| Formula | Space group | System | Method | Remark | Result | experimental value |
|---|---|---|---|---|---|---|
| Na2MoF5 | P4/mmm | - | r2SCAN+SOC | not the ground state | mean electron mass 0.63 electron masses | - |
| In₂GaAlSb₄ | Pm, no. 6 | - | PBEsol+SOC | doubtful: it includes the strain energy of another functional's geometry | energy of formation -0.07 eV per atom | - |
| Sn₂Ge₂STe₃ | R3m, no. 160 | - | SevenNet-0 (machine-learned potential) | - | volume 29.3 Å³ per atom | - |
| Zn4SSeTe2 | Cm | - | r2SCAN+SOC | - | mean electron mass 0.14 electron masses | - |
| CrMn₂Ni | Fm3̄m, no. 225 | - | PBEsol+DMFT | - | largest lasting moment of a d shell in the paramagnet 3.853 μB; largest instantaneous moment of a d shell 4.035 μB | - |
| ZrNb₂ | Cmcm, no. 63 | - | PET-MAD-S 1.6 (machine-learned potential) | - | energy of formation 0.07 eV per atom | - |
| SrMoF₆ | I4/m, no. 87 | under uniaxial strain of +2% in the [110] direction | DFT-HSE06 | - | net moment 0.25 μB per atom | - |
| In2MnZnF6 | Fm-3m | - | PBEsol+SOC | - | largest spin moment on one atom 4.530 μB; largest orbital moment on one atom, in size 0.000 μB | - |
| InAl₃P₃Sb | P3m1, no. 156 | - | SevenNet-0 (machine-learned potential) | - | energy of formation -0.38 eV per atom | - |
| InGaSb₂ | P3m1, no. 156 | - | PET-OMAD-S (machine-learned potential) | - | bulk modulus 44 GPa | - |
| Ru₂CoAl₃ | P4/mmm, no. 123 | - | DFT (LDA) | - | volume 12.3 Å³ per atom | - |
| Cs₂NaWF₆ | Fm3̄m, no. 225 | - | r2SCAN+D3(BJ)+SOC | - | volume 16.9 Å³ per atom | - |
| half-Heusler titanium cobalt antimonide | - | (001)-plane biaxial strain: +1.5%, cell clamped out of plane | AM05 | - | calculated band gap 1.05 eV | - |
| Pt₄AgTi₄Cu | Pmm2, no. 25 | - | MACE-MPA-0 (machine-learned potential) | - | bulk modulus 170 GPa | - |
| LuIr | P6₃/mmc, no. 194 | under uniaxial strain of -1.2% in the [0001] direction | MACE-MPA-0 (machine-learned potential) | doubtful: it relaxed to a cell whose proportions differ from the given one's by over 8% | volume 21.7 Å³ per atom | unstrained LuIr (Pm-3m): volume = 18.50 Å³/atom (diffraction) |
| BaAlZn2Ga2 | P-3m1 | - | DFT-PBEsol | - | energy of formation -0.24 eV per atom | - |
| HfTi₂S₆ | R3̄, no. 148 | - | HSE06+D3 | - | lowest optical phonon at the zone centre (negative if imaginary) 74.07 cm⁻¹ | - |
| Al7P2As2Sb3 | R3m | - | TASK | - | calculated smallest direct gap 1.701 eV | - |
| LaAlSe2 | P21 | - | r2SCAN+D3(BJ) | - | mean electron mass 0.52 electron masses | - |
| MgBePb₂As₄ | I4̄, no. 82 | - | PET-OMAD-S (machine-learned potential) | - | energy of formation -0.02 eV per atom | - |
| Hg2GaAl | C2/m | - | r2SCAN+SOC | - | volume 20.3 Å³ per atom | - |
| alpha-VIr | Cmmm | +2.4% uniaxial strain along [010] | DFT-r2SCAN | - | calculated band gap 0.00 eV | - |
| CaOsPtSi₂ | I4̄m2, no. 119 | - | DFT-PBEsol | - | density of states within about 0.2 eV of the Fermi level 0.308 states/eV per atom; shear modulus (Hill average) 91.25 GPa; Young's modulus (Hill average) 227.6 GPa; elastic constant C11 282.9 GPa; elastic constant C12 114.4 GPa; elastic constant C13 82.44 GPa | - |
| Y₂PdPtAu₂Ag₂ | C222, no. 21 | - | DFT-r2SCAN | - | energy of formation -0.66 eV per atom | - |
| CsYCdI₆ | P312, no. 149 | - | DFT (LDA) | - | elastic constant C44 5.45 GPa | - |
| HfMoS₃Te | P3m1, no. 156 | +1.6% isotropic strain within the (0001) plane | HSEsol | - | calculated band gap 0.00 eV | - |
| Cs₂PtCl₂Br₂ | Pmm2, no. 25 | -2% isotropic strain within the (001) plane | HISS | - | calculated band gap 4.10 eV | - |
| InSbS₄ | P2/m, no. 10 | under uniaxial strain of -1% in the [010] direction | MACE-MPA-0+D3(BJ) (machine-learned potential) | doubtful: it relaxed to a cell whose proportions differ from the given one's by over 8% | lowest optical phonon at the zone centre (negative if imaginary) 74.59 cm⁻¹ | - |
| strontium chloride | P3̄m1, no. 164 | - | r2SCAN+D3(BJ) | - | volume 31.5 Å³ per atom | SrCl2 (Fm-3m): volume = 28.30 Å³/atom (diffraction) |
| Mo3STe5 | P3m1 | - | vdW-DF3-opt2 | - | energy of formation -0.18 eV per atom | - |
| NaLuAs2O6 | R3 | - | SevenNet-l3i5 (machine-learned potential) | - | volume 13.8 Å³ per atom | - |
| CdSnS₂ | C2/m, no. 12 | -1.2% isotropic strain within the (001) plane | DFT-r2SCAN | - | energy relative to the unstrained cell 2.399 meV/atom; mean in-plane stress, positive in tension -1.449 GPa | - |